Computed values

| crystal | symmetry | case | functional | computed min. direct gap [eV] | expt. |
|---|---|---|---|---|---|
| LiCl | Pm-3m | - | DFT (r2SCAN) | 5.834 | LiCl (NaCl structure, Fm-3m): band gap 9.5 eV (approximate value) |
| Sn2SSe3 | P3m1 | - | hybrid DFT (HSE06) | 1.579 | - |
| TiZr2HfO8 | C222 | +1% biaxial strain in the (001) plane | DFT (r2SCAN) | 3.452 | - |
| SnI2 | P42/mnm | - | hybrid DFT (HSE06) | 2.190 | SnI2 (layered 2H-PbI2 type (1T) monolayer, P-3m1): band gap 2.94 eV (monolayer, film, scanning tunnelling spectroscopy) |
| CsH2SbO4 | P21 | -0.75% biaxial strain in the (001) plane | HSE06@PBE | 4.593 | - |
| GeSe | P63mc | - | GW (G0W0 from PBEsol) | 1.645 | GeSe (Pnma): smallest direct gap 1.15 eV (single crystal, room-temperature absorption) |
| Al3Ga3NAs5 | Pmm2 | -0.8% biaxial strain in the (001) plane | optB88-vdW | 0.490 | - |
| sulvanite-type NbCu3Te4 | - | - | hybrid DFT (HSE06) | 2.027 | - |